tetragonal Li2TaNbO6 (space group No. 99) by SevenNet-l3i5+D3(BJ) (machine-learned potential) => cell volume per atom 12.7 Å3/atom
Ni (space group Fm-3m) by LDA => second-order elastic constant C12 207.5 GPa, second-order elastic constant C44 157.5 GPa, maximum atom-resolved spin moment 0.630 Bohr magnetons; vs observed: C12 = 147.3 GPa (fcc), C44 = 122 GPa (single crystal, 298 K, zero magnetic field), ordered moment = 0.62 μB (for Ni, neutron scattering)
CuPt-ordered InSb0.5As0.5, under biaxial strain of -2.4% in the (0001) plane by PET-OMat-S (machine-learned potential) => cell volume per atom 32.0 Å3/atom
tetragonal NaCuO (space group No. 123) by GGA-PBE => calculated E_g 0.37 eV
tetragonal Li2FeTe2 (space group No. 115), under biaxial strain of -1% in the (001) plane by GGA-PBE (remark: not the ground state) => cell volume per atom 25.6 Å3/atom
orthorhombic GeSc2Se2Te2 (space group No. 44), at 4 GPa by GGA-PBE => distance from Ge to its farthest first-shell neighbor 3.038 Å, dilatation ΔV/V -6.689 %
rhombohedral NbSi4CGe4 (space group No. 160) by MACE-MPA-0 (machine-learned potential) => second-order elastic constant C44 16.78 GPa
Sb2S3, 2D slab, uniaxial strain of -2% in the sheet plane, transverse to the shortest primitive vector by r²SCAN => valence band maximum below the vacuum level 5.49 eV
trigonal PbGeCO (space group No. 156) by HSEsol => calculated E_g 0.00 eV
orthorhombic CdSn3O4 (space group No. 25) by r2SCAN+rVV10 (remark: doubtful) => electronic DOS in a window of about ±0.2 eV centered on the Fermi energy 0.062 states/eV per atom
PbSnCl4, sheet, +4% uniaxial strain along a shortest lattice vector by r²SCAN => valence band maximum below the vacuum level 6.98 eV
monoclinic PtNiGeSi (space group No. 6) by GGA-PBEsol => electronic DOS in a window of about ±0.2 eV centered on the Fermi energy 0.269 states/eV per atom
cubic Sn3N4 (space group No. 220) by PBE+D3(BJ) => total energy with respect to the Fd-3m structure 154.6 meV atom⁻¹
SbTaBi2I2 (space group P-6m2) by LDA => electronic DOS in a window of about ±0.2 eV centered on the Fermi energy 0.687 states/eV per atom
cubic Ni2MnIn (space group No. 221) by SevenNet-0 (machine-learned potential) => Hill-averaged shear modulus G_H 20.87 GPa, Hill-averaged Young's modulus 59.12 GPa, highest Gamma-point phonon wavenumber of the calculated cell 216.9 cm^-1, ΔE relative to the Fm-3m configuration 40.90 meV atom⁻¹, ν_VRH 0.416, speed of sound (longitudinal, polycrystalline) 4.136 km s⁻¹
monoclinic Pb4SSe2Te (space group No. 8), under biaxial strain of -1.5% in the (100) plane by GGA-PBEsol => strain energy 2.927 meV atom⁻¹, mean biaxial stress (tension positive) -1.071 GPa
PtFe (space group P-6m2) by SCAN (remark: doubtful: it includes the strain energy of another functional's geometry) => ΔH_f -0.28 eV per atom; vs observed: PtFe (P4/mmm): formation enthalpy = -45.9 kJ/mol, or -0.238 eV per atom (give or take 0.02)
rhombohedral CuCrAsI (space group No. 160), under biaxial strain of +1% in the (0001) plane by GGA-PBE => magnetization M 0.75 μ_B/atom
monoclinic ZrTi5N6 (space group No. 12), under biaxial strain of +1% in the (001) plane by SevenNet-l3i5 (machine-learned potential) => strain energy 2.988 meV atom⁻¹, mean biaxial stress (tension positive) 4.725 GPa
cubic FeCo3 (space group No. 221) by r²SCAN => bulk modulus 201 GPa
GaS, 2D slab, in-plane ε_xx = ε_yy = +3.6% by r2SCAN+SOC => min. optical phonon freq. at Γ (imag. as negative) 72.86 cm^-1
orthorhombic CoFeB2 (space group No. 38) by GGA-PBE => ΔH_f -0.37 eV per atom
rhombohedral AgCrSeTe (space group No. 160) by GGA-PBEsol (remark: without LO-TO splitting) => highest Γ-point phonon frequency 255 cm^-1
GaAlBP3 (space group P3m1) by PET-MAD-S 1.6 (machine-learned potential) => ΔH_f -0.34 eV per atom
rhombohedral MgGeO3 (space group No. 155), under biaxial strain of -0.8% in the (11-20) plane by r²SCAN => electron effective mass 0.33 m0
trigonal In5GaN6 (space group No. 156), under uniaxial strain of -3% in the [11-20] direction by HSE06 => calculated E_g^dir 0.762 eV
cubic EuRhGe (space group No. 198) by PBE+U => lattice parameter a 6.592 Å
Ta2NbC2Si (space group I4mm) by PW91 (remark: doubtful: it includes the strain energy of another functional's geometry) => ΔH_f -0.35 eV per atom
trigonal ordered Sn0.5Ge0.25Si0.25 (space group No. 156), under biaxial strain of +0.75% in the (0001) plane by GFN1-xTB (tight binding) => min. optical phonon freq. at Γ (imag. as negative) 26.27 cm^-1
orthorhombic PbHfO3 (space group No. 62) by GGA-PBEsol (remark: doubtful: it includes the strain energy of another functional's geometry) => ΔH_f -2.70 eV per atom
cubic Li2InMg (space group No. 225), at 2 GPa by LDA => cell volume per atom 16.5 Å3/atom
orthorhombic ordered Ta0.5Nb0.5Sb (space group No. 44) by PET-OMAD-S (machine-learned potential) => bulk modulus 140 GPa